{"formula": "PuPd2", "sg": "No. 139", "xc": "GGA-PBEsol", "volume [Å^3/atom]": 18.9}
{"formula": "CaHgO2", "sg": "No. 166", "xc": "HSE", "computed smallest valence-to-conduction band separation at the same k-point [eV]": 4.25}
{"formula": "NaErMgCl6", "sg": "No. 5", "xc": "r2SCAN+rVV10", "remark": "4f moments left out", "magnetic moment per atom [μB per atom]": 0.00}
{"formula": "matlockite-type bismuthyl bromide", "xc": "HSE06+D3", "volume [Å^3/atom]": 20.0, "experimental value": "volume 20.64 Å³/atom (diffraction)"}
{"formula": "BaPrFe2Si6", "sg": "No. 99", "xc": "r²SCAN", "remark": "4f moments left out; the magnetic order is undecided", "maximum local magnetic moment [μ_B]": 2.00, "saturation magnetization [T]": 0.16, "abs((N_↑ − N_↓)/(N_↑ + N_↓)) at E_F [%]": 16, "min(E_non-FM) − E_FM [meV per magnetic atom]": 1}
{"formula": "CaNi4Ge2", "sg": "P42/mnm", "case": "interstitial H", "xc": "r²SCAN", "E_b of one added H atom [eV]": 0.07, "relaxation volume Ω_rel of an interstitial hydrogen atom [Å^3]": 3.9, "change in total magnetization of the cell upon insertion of one H atom [μ_B]": 0.00}
{"formula": "NaLuO2", "sg": "No. 164", "xc": "GGA-PBEsol", "ΔE_f [eV atom⁻¹]": -2.74}
{"formula": "rock-salt yttrium monoxide", "xc": "r2SCAN+rVV10", "magnetic moment per atom [μB per atom]": 0.00}
{"formula": "LaRh2B2C (101)", "sg": "No. 139", "xc": "r²SCAN", "work function Φ [eV]": 2.70}
{"formula": "Ir3Te2Se6", "sg": "No. 148", "xc": "r²SCAN", "volume [Å^3/atom]": 21.6}
{"formula": "Gd2Ni2In", "sg": "No. 65", "xc": "r²SCAN", "crystallographic density D_x [g/cc]": 8.76, "crystal binding energy relative to isolated atoms [eV atom⁻¹]": 4.43, "density of states at the Fermi level [per eV per atom]": 0.60}
{"formula": "BeGa2I4", "sg": "No. 4", "xc": "r2SCAN+rVV10", "magnetic moment per atom [μB per atom]": 0.00}
{"formula": "1T-HfS2", "sg": "P-3m1", "xc": "r2SCAN+rVV10", "crystallographic density D_x [g/cc]": 6.00, "decomposition energy ΔE_d (compound minus competing phases) [meV/atom]": -87, "crystal binding energy relative to isolated atoms [eV atom⁻¹]": 6.09, "experimental value": "density 6.03 g/cm³ (hexagonal, theoretical density)"}
{"formula": "LaGa2 (10-12)", "sg": "No. 191", "xc": "GGA-PBE", "surface energy γ [J m-2]": 1.08}
{"formula": "CaRu3B2", "sg": "P6/mmm", "xc": "r²SCAN", "remark": "the magnetic order is undecided", "magnetic moment per atom [μB per atom]": 0.27}
{"formula": "Ca2CuSi", "sg": "No. 38", "xc": "r²SCAN", "ΔE_f [eV atom⁻¹]": -0.36}